Simulation summary

Hf2AuN [P63/mmc], substitutional silver impurity at the gold site, 1 in 8 | r²SCAN | cell length a 3.243 Å | lattice parameter c 13.94 Å | average distance from the impurity site to the 12 nearest atoms 3.088 Å | per-atom volume change ΔV/V0 0.092 %
SrSi7P10 [P1] | r²SCAN | cell length a 6.184 Å | lattice parameter b 8.093 Å | lattice parameter c 8.195 Å; vs measured: a = 6.152, b = 8.042, c = 8.137 Å (single crystal, single-crystal X-ray diffraction, on the paper's own axes)
CdZnS2 [Pmm2], As substituting for S (next to 4 Cd), 1 in 12 | r²SCAN | cell length a 3.907 Å | lattice parameter b 12.20 Å | lattice parameter c 5.655 Å | average distance from the impurity site to the 4 nearest atoms 2.581 Å | per-atom volume change ΔV/V0 0.710 %
CV2 [P-3m1], Fe substituting for V, 1 in 18 | r²SCAN | cell length a 2.873 Å | lattice parameter c 4.465 Å | average distance from the impurity site to the 3 nearest atoms 1.952 Å | per-atom volume change ΔV/V0 -1.086 %
Ca2Mg10AlIn2Ga [C2] | GGA-PBEsol (remark: doubtful: the k-mesh, or the interpolation on it, may be too coarse) | cell length a 9.824 Å | lattice parameter b 11.63 Å | lattice parameter c 6.908 Å | conventional unit cell angle β 110.6 degrees
WSi2C3 [P3m1], Sn substituting for C (next to 1 Si and 3 W), 8.33% Sn | r²SCAN | cell length a 3.114 Å | lattice parameter c 8.602 Å | average distance from the impurity site to the 4 nearest atoms 2.573 Å | per-atom volume change ΔV/V0 7.497 %
CaAu8Al4 [C2/m] | r²SCAN | cell length a 10.66 Å | lattice parameter b 9.097 Å | lattice parameter c 5.549 Å
KAlC2O6 [R-3], substitutional nitrogen impurity at the oxygen site, 4.17% N | HSE | cell length a 4.710 Å | lattice parameter c 18.11 Å | avg. dopant–NN distance 1.307 Å | per-atom volume change ΔV/V0 0.774 %
TiTa5Al2C4 [P3m1], substitutional hafnium impurity at the titanium site, 1 in 4 | r²SCAN | cell length a 3.105 Å | lattice parameter c 19.04 Å | average distance from the impurity site to the 3 nearest atoms 2.194 Å | per-atom volume change ΔV/V0 0.752 %
Ca2IrPt3Si4 [C222], substitutional titanium impurity at the calcium site, 1 in 6 | r²SCAN | cell length a 5.751 Å | lattice parameter b 5.746 Å | lattice parameter c 10.14 Å | average distance from the impurity site to the 16 nearest atoms 3.152 Å | per-atom volume change ΔV/V0 -1.640 %
Bi2Sb2STe5 [P-1], substitutional tin impurity at the antimony site, 1 in 6 | rVV10 | cell length a 4.369 Å | lattice parameter b 7.525 Å | lattice parameter c 10.49 Å | average distance from the impurity site to the 6 nearest atoms 3.084 Å | per-atom volume change ΔV/V0 -0.462 %
TaMo3Si2Ge6 [Pm] | r²SCAN | cell length a 6.331 Å | lattice parameter b 3.421 Å | lattice parameter c 8.622 Å
ScPtPd2 [P4/mmm] | r²SCAN | cell length a 3.984 Å | lattice parameter c 3.959 Å
MoReS2Te2 [P3m1], Nb substituting for Re (site 1 of 2), 1 in 6 | r2SCAN+D3(BJ) | cell length a 3.341 Å | lattice parameter c 26.41 Å | average distance from the impurity site to the 3 nearest atoms 2.465 Å | per-atom volume change ΔV/V0 0.933 %
Ag3AsS4 (silver thioarsenate) [Pmn21], substitutional germanium impurity at the arsenic site, 1 in 4 | r²SCAN | cell length a 7.799 Å | lattice parameter b 6.979 Å | lattice parameter c 6.622 Å | average distance from the impurity site to the 4 nearest atoms 2.225 Å | per-atom volume change ΔV/V0 -0.366 %
LuCuO3 [Pnma] | r²SCAN | cell length a 6.122 Å | lattice parameter b 6.879 Å | lattice parameter c 5.133 Å